[r2SCAN] Mo3Mn3C (#227): volume per atom = 12.9 Å³/atom
[r2SCAN+rVV10] HoNi5B2 (Immm): volume per atom = 10.8 Å³/atom
[r2SCAN] Sc3TlB (#221): volume per atom = 20.4 Å³/atom [observed: volume 18.47 Å³/atom (diffraction)]
[HSEsol] Cd4BeTe5 (#82): volume per atom = 31.0 Å³/atom
[r2SCAN] MgAl2O4 (#74): volume per atom = 9.3 Å³/atom [observed: MgAl2O4 (Fd-3m): volume 9.42 Å³/atom (diffraction)]
[HSE06+D3] PbSiO3 (#148): volume per atom = 13.6 Å³/atom [observed: PbSiO3 (P2/c): volume 14.93 Å³/atom (diffraction)]
[r2SCAN] MnSb3 (Im-3): volume per atom = 27.9 Å³/atom
[r2SCAN] Sc3Ge4 (#63): volume per atom = 19.0 Å³/atom
[rev-vdW-DF2] Mg2Ga2Te5 (#164): volume per atom = 30.2 Å³/atom
[r2SCAN] hcp Gd: volume per atom = 33.9 Å³/atom [observed: volume 33.10 Å³/atom (diffraction)]
[HSE06] Sr2MgGe2O7 melilite: volume per atom = 14.9 Å³/atom
[r2SCAN] MnTe (#216): volume per atom = 31.4 Å³/atom [observed: MnTe (P63/mmc): volume 26.62 Å³/atom (diffraction)]
[r2SCAN] RbThF5 (P21/c): volume per atom = 16.2 Å³/atom
[HSE06+D3] Sr2SCl2 (P-3m1): volume per atom = 27.4 Å³/atom
[r2SCAN] Heusler Ni2VAl: volume per atom = 11.8 Å³/atom
[r2SCAN+U+rVV10] NaMn5Br12 (#12): volume per atom = 27.1 Å³/atom
[r2SCAN] KNi2Ga9 (#191): volume per atom = 17.6 Å³/atom
[rev-vdW-DF2] PtGeSe (#29): volume per atom = 18.8 Å³/atom [observed: volume 18.24 Å³/atom (diffraction)]
[r2SCAN] ScMgMo (#129): volume per atom = 20.3 Å³/atom
[r2SCAN+rVV10] HgZn2Te3 (#44): volume per atom = 30.1 Å³/atom
[r2SCAN] Fe13Ge3 (#221): volume per atom = 12.0 Å³/atom
[r2SCAN] L12 Pt3Pb (Pm-3m): volume per atom = 17.2 Å³/atom [observed: volume 16.71 Å³/atom (diffraction)]
[r2SCAN] Ag4Au5Ga2 (#55): volume per atom = 17.2 Å³/atom
[r2SCAN] AuCd3 (#221): volume per atom = 19.7 Å³/atom [observed: AuCd3 (P63cm): volume 20.38 Å³/atom (diffraction)]